{"formula": "hexagonal GaGe3N5", "sg": "P6_3/mmc", "xc": "r2SCAN", "atomic volume [Å³ per atom]": 12.7}
{"formula": "monoclinic Ta5Ni6Sn6", "sg": "Cm", "case": "(11-1) surface, NM calculation", "xc": "r2SCAN", "surface energy γ [J/m²]": 1.96}
{"formula": "monoclinic ordered GeSe0.8S0.2", "sg": "C2/m", "xc": "HSE06+D3", "theoretical density [g/cm³]": 5.31}
{"formula": "hexagonal Mn2Co3Ga", "sg": "P6_3/mmc", "xc": "r2SCAN", "E_f [eV/atom]": -0.18}
{"formula": "orthorhombic SrVO3F", "sg": "Pnma", "xc": "r2SCAN", "computed smallest direct band-gap energy Eg,dir [eV]": 3.30}
{"formula": "rhombohedral Ta3V", "sg": "R-3m", "xc": "r2SCAN", "atomic volume [Å³ per atom]": 17.2}
{"formula": "rhombohedral GdBiO3", "sg": "R-3", "xc": "r2SCAN", "net magnetic moment μ [Bohr magnetons per atom]": 0.00}
{"formula": "rhombohedral LiIn4As3", "sg": "R-3m", "xc": "r2SCAN+rVV10", "net magnetic moment μ [Bohr magnetons per atom]": 0.00}
{"formula": "tetragonal platinum(II) sulfate", "sg": "P4_2/m", "xc": "HSEsol", "computed band gap Eg [eV]": 4.22}
{"formula": "monoclinic Cr2VO5", "sg": "P2_1/c", "xc": "r2SCAN+U", "atomic volume [Å³ per atom]": 9.8}
{"formula": "tetragonal YFe2Ge2", "sg": "I4/mmm", "case": "double counting: fixed, bands: r2scan, kelvin: 600", "xc": "r2SCAN+DMFT at 600 K with a fixed double counting, paramagnetic", "gap in the paramagnetic DMFT spectral function [eV]": 0.0, "largest long-lived local moment along one axis in paramagnetic DMFT [μB]": 1.45, "largest equal-time local moment along one axis in DMFT [μB]": 2.18, "experiment": "YFe2Ge2 (I4/mmm): band gap 0 eV (a metal, no gap)"}
{"formula": "rhombohedral Ni2CuSi2", "sg": "R-3m", "xc": "r2SCAN", "E_f [eV/atom]": -0.18}